Simulation summary

Within DFT-r2SCAN, tetragonal PbZrO4 [I41/a] is found to have a formation energy of -2.31 eV/atom. tetragonal FeCo4Ga5 [P4/mmm] was studied in DFT-r2SCAN, where its formation energy equals -0.15 eV/atom. Within DFT-r2SCAN, tetragonal ThNi2P2 [P4/nmm] is found to have a formation energy of -1.07 eV/atom. alpha-alumina [R-3c] was studied in DFT-r2SCAN, where its formation energy equals -3.31 eV/atom. Experimentally, it has a formation enthalpy of -399.09 kcal/mol (corundum (α), 298 K). hexagonal Cu3Ga [P63/mmc] was studied in DFT-r2SCAN, where its formation energy equals -0.10 eV/atom. monoclinic DyFeAl4 [P21/m] was studied in DFT-r2SCAN, where its formation energy equals -0.34 eV/atom. rhombohedral Th2Fe17 [R-3m] was studied in DFT-r2SCAN, where its formation energy equals 0.01 eV/atom. Within DFT-r2SCAN, DyCr2Si2C [P4/mmm] is found to have a formation energy of -0.46 eV/atom. Within DFT-r2SCAN, C15b Laves phase MgCu4Sn is found to have a formation energy of -0.12 eV/atom. rhombohedral Y4AsS3 [R-3m] was studied in DFT-r2SCAN, where its formation energy equals -2.16 eV/atom. Within DFT-r2SCAN, CuCrRhSe4 [Imma] is found to have a formation energy of -0.59 eV/atom. monoclinic barium metasilicate (BaSiO3) [P21/c] was studied in DFT-r2SCAN, where its formation energy equals -3.22 eV/atom. In experiments on BaSiO3 (P212121), the formation enthalpy is -1623.6 kJ/mol (298 K). Within DFT-PBEsol, MgNi3Si2 [P63/mmc] is found to have a formation energy of -0.55 eV/atom. Within DFT-r2SCAN, cubic AcAlO3 [Pm-3m] is found to have a formation energy of -3.60 eV/atom. Within DFT-r2SCAN, tetragonal Al2GeS [I-42d] is found to have a formation energy of -0.51 eV/atom. tetragonal Y4SiS3 [I4/mmm] was studied in DFT-r2SCAN, where its formation energy equals -2.00 eV/atom. Within DFT-r2SCAN, orthorhombic CoGa6Sn2 [Amm2] (treated as non-magnetic) is found to have a formation energy of 0.04 eV/atom. orthorhombic Sc3ZnN [Imma] was studied in DFT-r2SCAN, where its formation energy equals -1.11 eV/atom. tetragonal Sc2WO6 [P42/mnm] was studied in DFT-r2SCAN, where its formation energy equals -3.20 eV/atom. hexagonal ThMnCo4 [P-6m2] was studied in DFT-r2SCAN, where its formation energy equals -0.09 eV/atom. tetragonal LiYO2 [P4/nmm] was studied in DFT-r2SCAN, where its formation energy equals -3.02 eV/atom. Within DFT-r2SCAN, orthorhombic Sc3Ni4Si4 [Immm] is found to have a formation energy of -0.86 eV/atom. Within DFT-r2SCAN, MgGeTeO6 [P-31c] is found to have a formation energy of -1.79 eV/atom. Within DFT-HSE06, TlAgTe [Pnma] is found to have a formation energy of -0.29 eV/atom. When TlAgTe (Pnma) is measured, the formation enthalpy is -62.8 kJ/mol, or -0.217 eV/atom (298 K, EMF). Within DFT-r2SCAN, tetragonal LiIrSn4 [I4/mcm] is found to have a formation energy of -0.28 eV/atom. orthorhombic Ni4ZnAl3 [Pmmm] was studied in DFT-r2SCAN, where its formation energy equals -0.57 eV/atom. Within DFT-r2SCAN, tetragonal GaZrNbO6 [P42nm] is found to have a formation energy of -2.90 eV/atom. Within r2SCAN+rVV10, hexagonal BaIr2In3 [P6/mmm] is found to have a formation energy of -0.26 eV/atom. layered perovskite strontium pyroniobate [Cmc21] was studied in HSEsol, where its formation energy equals -3.11 eV/atom. MnGa2S4 [I-4] was studied in DFT-r2SCAN, where its formation energy equals -0.92 eV/atom. Within DFT-r2SCAN, rhombohedral Cu17In2 [R-3m] is found to have a formation energy of 0.07 eV/atom. Within DFT-r2SCAN, tetragonal MnZnGe [P4/nmm] is found to have a formation energy of -0.07 eV/atom.